SevenNet-0 (machine-learned potential) gives NbMo2Si6 (#21) (+2% biaxial strain parallel to (001)) a volume of 14.3 Å^3/atom. optPBE-vdW predicts that CsCl-type CoGa has a volume of 12.0 Å^3/atom. In the lab, it shows a volume of 11.92 Å³/atom (diffraction). PET-MAD-S 1.6 (machine-learned potential) predicts that In2CuAg (#6) has an E_form of 0.02 eV atom⁻¹. SevenNet-l3i5 (machine-learned potential) predicts that NaLaSn2O6 (#146) has an E_form of -2.10 eV atom⁻¹. PBEsol gives SnAu2InSb2 (#115) a calculated electronic band gap of 0.00 eV. PBEsol+D3 predicts that BeZn3Te4 (#121) (+2% biaxial (001) strain at constant perpendicular cell length) has a calculated lowest direct bandgap of 1.447 eV. r2SCAN+D3(BJ)-ATM predicts that Au4Sn3GeAs4 (#1) has a volume of 23.9 Å^3/atom. PBEsol+SOC predicts that MnAg2 (#129) (with the lattice vectors of TiAg2) has an electronic density of states near the Fermi level (within about 0.2 eV) of 0.438 states/eV per atom, a maximum site-projected spin moment of 3.333 μB and a largest absolute orbital contribution to an atom's magnetic moment of 0.003 μB. r2SCAN gives Ti2Si (#129) a product of resistivity and electron mean free path along the c direction of 21.68 10⁻¹⁶ Ω m². PET-MAD-S 1.6 (machine-learned potential) gives CuSnBi (#186) (P = 1 GPa) a lowest q = 0 optical phonon frequency ν_opt (minus sign if imaginary) of 35.37 cm⁻¹. r2SCAN+SOC predicts that YMn2Si2 (#69) has an electronic density of states near the Fermi level (within about 0.4 eV) of 0.547 states/eV per atom, a maximum site-projected spin moment of 2.469 μB and a largest absolute orbital contribution to an atom's magnetic moment of 0.011 μB. When YMn2Si2 (I4/mmm) is measured, the ordered moment is 2.4 μB (for Mn). optPBE-vdW gives In2Ga2TeSe2S (#8) a calculated electronic band gap of 0.46 eV. PET-OMAD-S+D3(BJ) (machine-learned potential) predicts that In3Ga2Al2Sb7 (#160) (remark: without LO-TO splitting) has a top zone-centre optical mode of 325 cm⁻¹. MS-PBEl gives Nb3In (#65) an electronic density of states near the Fermi level (within about 0.2 eV) of 0.958 states/eV per atom and an average vF of 4.338 10⁵ m/s. r2SCAN gives ZnAs (Pbca) (-2.4% uniaxial strain along [010]) a volume of 19.2 Å^3/atom. In the lab, unstrained ZnAs (Pbca) shows a volume of 19.46 Å³/atom (100 K, diffraction). r2SCAN+D3(BJ) predicts that Ag2HOCl (#99) has a D_calc of 6.031 g cm⁻³, a mean distance to the closest neighbouring atom of 1.885 Å, a cell length a of 4.624 Å, a unit-cell edge length c of 3.454 Å and a ⟨d⟩ from the Ag site to its 2 NNs of 2.351 Å. LDA predicts that In4Al2NSbAs4 (#6) (+1% strain applied along the [100] axis) has a volume of 24.4 Å^3/atom. rVV10 gives SO2 (#15) a D_calc of 2.539 g cm⁻³, a mean distance to the closest neighbouring atom of 1.582 Å, a b-axis lattice constant of 4.440 Å, a unit-cell edge length c of 4.875 Å, a ∠(a, c) of the conventional cell of 97.59 ° and a ⟨d⟩ from the S site to its 2 NNs of 1.582 Å. In experiments on SO2 (phase not stated), the density is 1.9 g/cm³. MACE-MPA-0 (machine-learned potential) gives HfTiMnNi (#99) a C44 of 53.95 GPa, a Poisson's ratio from the Hill-averaged bulk and shear moduli of 0.320, a longitudinal sound speed in the polycrystalline material of 4.835 km s⁻¹, a polycrystalline shear wave velocity of 2.490 km s⁻¹ and a Debye temperature from elastic wave velocities of 340.3 K. PBEsol gives Mg2AgInSe4 (#121) (-1.5% biaxial strain parallel to (100)) (remark: doubtful) a static k value of 9.2. MACE-MPA-0 (machine-learned potential) predicts that TaTi2W3 (P4/mmm) has a volume of 16.4 Å^3/atom. rSCAN gives CsRbLi2Cl4 (#38) a conduction-band effective mass of 0.45 m₀. PBEsol+D3 gives chalcopyrite CuBS2 (+3% strain applied along the [001] axis) a volume of 13.8 Å^3/atom. r2SCAN predicts that LaSH (#194) has a conduction-band effective mass of 0.46 m₀. PBEsol predicts that WPdCo (Cmcm) has an electronic density of states near the Fermi level (within about 0.2 eV) of 0.766 states/eV per atom, an isotropic shear modulus μ (Hill approximation) of 115.1 GPa, a polycrystalline Young's modulus (Hill) of 304.2 GPa, a Poisson's ratio from the Hill-averaged bulk and shear moduli of 0.322, a longitudinal sound speed in the polycrystalline material of 5.458 km s⁻¹ and a polycrystalline shear wave velocity of 2.799 km s⁻¹. PBEsol gives AlSiP (#8) (remark: doubtful) a static k value of 11.9. PET-MAD-S 1.6 (machine-learned potential) predicts that Ta2MoLi (#123) has a lowest q = 0 optical phonon frequency ν_opt (minus sign if imaginary) of 85.22 cm⁻¹. HSE06 gives Sr3VAsO8 (#160) a calculated electronic band gap of 5.72 eV. PBEsol predicts that TaVB4 (#71) has a lowest q = 0 optical phonon frequency ν_opt (minus sign if imaginary) of 187.7 cm⁻¹, an electron-phonon interaction constant lambda of 0.497 and a 300 K electron mean free path of 6.373 nm. HSE06 gives MgZnSn2As4 (#7) (with the lattice vectors of MgZnGe2As4) a lowest q = 0 optical phonon frequency ν_opt (minus sign if imaginary) of 33.45 cm⁻¹. PET-OMAD-S (machine-learned potential) predicts that Ta5Pb (Cmmm) has an E_form of 0.16 eV atom⁻¹. r2SCAN+rVV10 gives GeBi4Te7 (P-3m1) (-3% biaxial strain in the (0001) plane) a cell length a of 4.228 Å, a unit-cell edge length c of 25.20 Å, a D_calc of 7.668 g cm⁻³, a mean distance to the closest neighbouring atom of 3.028 Å, a shortest bond length from Te to its first coordination sphere of 2.963 Å and a d_max from Te to its first coordination shell of 3.244 Å. Measurements on unstrained GeBi4Te7 (trigonal, P-3m1) find a = 4.356, c = 23.928 Å (XRD) and a density of 7.638 g/cm³ (from X-ray cell).